First-principles data

Q: What does GGA-PBEsol give for WMo3 in Fm-3m (remark: doubtful: two programs disagree under PBEsol)?
A: The optical reflectivity at a wavelength of 589 nm is 52.99 %, the index of refraction n for 589 nm light is 3.984, the extinction coefficient at 589 nm is 3.010 and the extinction coefficient at 193 nm is 2.884.

Task: estimate the r2SCAN+D3(BJ) result for ZrTeSe4 in C2/m.
Answer: electron effective mass 0.16 m0

Q: What does GGA-PBEsol give for the (110) surface of AgCu9 in Pmmm (8.3 Å film) (remark: doubtful)?
A: The density of states within about 0.2 eV of the Fermi energy is 0.377 states/eV per atom.

Task: estimate the HSE result for La2RhPt3Si4 in C222.
Answer: density of states within about 0.4 eV of the Fermi energy 0.390 states/eV per atom

Task: estimate the MACE-MPA-0 (machine-learned potential) result for Ca2RuIrSn4 in Pm.
Answer: mean atomic volume 22.7 A^3/atom

Q: What does HSE give for Ag substituting for Cu in Cu2CdGeSe2Te2 in Fmm2 (25% Ag)?
A: The density of states within about 0.4 eV of the Fermi energy is 0.016 states/eV per atom.

Q: What does optB88-vdW give for neutral Vac(Ta) in TaV2Si6 in C222 (36-atom simulation cell)?
A: The density of states within about 0.4 eV of the Fermi energy is 0.391 states/eV per atom.

Q: What does OFR2 give for Ir(Hg) in β-mercury sulfide in F-43m (1 out of 16) (remark: doubtful: the run may have ended in a false, metastable or unconverged electronic or spin state)?
A: The net magnetic moment of the simulation cell (spin only) is 0.001 μB and the maximum atom-resolved spin moment is 0.001 μB.

Q: What does r2SCAN+rVV10 give for the (110) face of Pd2GeSi in P4mm (14.5 Å thick film) (remark: doubtful: it includes the strain energy of another functional's geometry)?
A: The surface energy σ is 1.00 J m⁻².

Q: What does GGA-PBEsol give for Ruddlesden-Popper Sr3Fe2O7?
A: The density of states within about 0.4 eV of the Fermi energy is 0.261 states/eV per atom, the electron spin polarization in an energy window around EF is -41.39 % and the maximum atom-resolved spin moment is 2.495 μB.
As measured, it has an ordered moment of 3.58 μB (for Fe, give or take 0.11, the in-plane moment of an elliptical helix, smaller along c, at 10 K, by neutron diffraction, on a single crystal).

Q: What does HSE give for Mn substituting for Cu in Cu2ZnGaTe4 in I-42m (1 in 8)?
A: The maximum atom-resolved spin moment is 4.536 μB.

Task: estimate the HSE result for Ni4GeSi3 in Cmc21.
Answer: formation energy from the elements -0.47 eV/atom